Computed values

Crystal & Symmetry & Case & measured & Method & V/N [A^3/atom] \\
\hline
R8 Ge & - & P = 2.5 GPa & Ge (Fd-3m) at ambient pressure: volume 22.64 Å³/atom (298 K, diffraction) & GFN1-xTB (tight binding) & 21.6 \\
BaCuSF & P4/nmm & - & - & r2SCAN+D3(BJ) & 18.7 \\
SiO2 & Ima2 & -1% biaxial strain in the (001) plane & unstrained SiO2 (P3221): volume 12.54 Å³/atom (diffraction) & WC & 16.9 \\
trigonal Cu$_2$Ru$_4$Ta$_3$Ti$_3$ & #164 & +1.2% equibiaxial strain in (0001) & - & PET-OMAD-S (machine-learned potential) & 14.9 \\